Compound & Symmetry & Case & Method & Remark & Heat of formation [eV/atom] & measured \\
\hline
tetragonal MgTaPtAu & #99 & 1 + 1 superlattice & WC & doubtful: it includes the strain energy of another functional's geometry & -0.52 & - \\
Ti4InPb & Amm2 & 1 + 1 superlattice & DFT (LDA) & doubtful: it includes the strain energy of another functional's geometry & -0.13 & - \\
tetragonal SrAlBi2 & #123 & - & DFT (LDA) & doubtful: it includes the strain energy of another functional's geometry & -0.33 & - \\
orthorhombic Ba2LiCuAs2 & #38 & 2 + 2 superlattice & DFT (LDA) & doubtful: it includes the strain energy of another functional's geometry & -0.76 & - \\
RbKO2 & C2/m & 2 + 2 superlattice & DFT (PBEsol) & - & -1.11 & - \\
rhombohedral Hf4C2TeSe & #160 & 1 + 1 superlattice & hybrid DFT (HSE06) & - & -1.12 & - \\
Mg2Ag2AsP & P4mm & 1 + 1 superlattice & DFT (r2SCAN) & - & -0.34 & - \\
Ba2Zn & I4/mmm & - & PBEsol+D3(BJ) & doubtful: it includes the strain energy of another functional's geometry & -0.05 & - \\
SrLiCuO2 & P-4m2 & 2 + 2 superlattice & vdW-DF-C09 & doubtful: it includes the strain energy of another functional's geometry & -1.95 & - \\
orthorhombic digallium triselenide & - & - & DFT (PBEsol) & - & -0.55 & Ga2Se3 (cubic, F-43m): formation enthalpy -408.8 kJ/mol (298 K) \\
monoclinic Hf2CuPd & #11 & 4 + 4 superlattice & PET-OMAD-S (machine-learned potential) & - & -0.41 & - \\
cubic Hf6PtPd & #200 & - & DFT (r2SCAN) & - & -0.41 & - \\
tetragonal ZrRu2Si2 & #139 & - & PET-OMAD-S (machine-learned potential) & - & -0.82 & - \\
orthorhombic Cs2LaScCd2S6 & #38 & 2 + 2 superlattice & DFT (r2SCAN) & - & -1.63 & - \\
orthorhombic Pd5Sn & #65 & - & DFT (PBEsol) & - & -0.37 & - \\
delafossite AgAlO2 & R-3m & - & DFT (r2SCAN) & - & -2.18 & - \\
CsCl-type HfRh & - & - & MS-PBEl & doubtful: it includes the strain energy of another functional's geometry & -0.88 & formation enthalpy -191.6 kJ/mol (experimental value quoted from Topor and Kleppa) \\
tetragonal ordered MnAl0.5Ga0.5 & #123 & - & rVV10 & - & -0.17 & - \\
tetragonal ScZr3P2 & #107 & - & DFT (r2SCAN) & - & -1.14 & - \\
Sc4RuCo & I422 & - & rVV10 & doubtful: it includes the strain energy of another functional's geometry & -0.34 & - \\
cubic aluminum monoselenide (AlSe) & #225 & - & MS-B86bl & - & -0.35 & - \\
rhombohedral CsSbS2 & #160 & - & DFT (PBEsol) & - & -0.70 & - \\
cubic LuLa3O & #221 & - & DFT (PBEsol) & - & -1.18 & - \\
A15 triniobium aluminide & #223 & - & hybrid DFT (HSE06) & doubtful: it includes the strain energy of another functional's geometry & -0.25 & formation enthalpy -77 kJ/mol (powder, 298 K, Knudsen effusion vapour pressure) \\
tetragonal TlAgSe & #129 & - & rev-vdW-DF2 & - & -0.23 & TlAgSe (phase not stated): formation enthalpy -75.8 kJ/mol (298 K, EMF) \\
orthorhombic WAs & #62 & - & DFT (r2SCAN) & - & 0.02 & - \\
tetragonal TiNbCu4Al2 & #123 & 1 + 1 superlattice & DFT (PBEsol) & - & -0.17 & - \\
CeZrS4 & P4/mmm & 1 + 1 superlattice & LAK & - & -1.80 & - \\
HfTiSeTe3 & Pm & - & r2SCAN+rVV10 & doubtful: it includes the strain energy of another functional's geometry & -1.01 & - \\
rhombohedral Lu2NAs & #166 & - & DFT (PBEsol) & - & -1.50 & - \\
monoclinic PdCuTe4 & #10 & - & hybrid DFT (HSE06) & - & -0.20 & - \\
rhombohedral WPd2Au & #166 & - & PET-OMAD-S (machine-learned potential) & - & -0.04 & - \\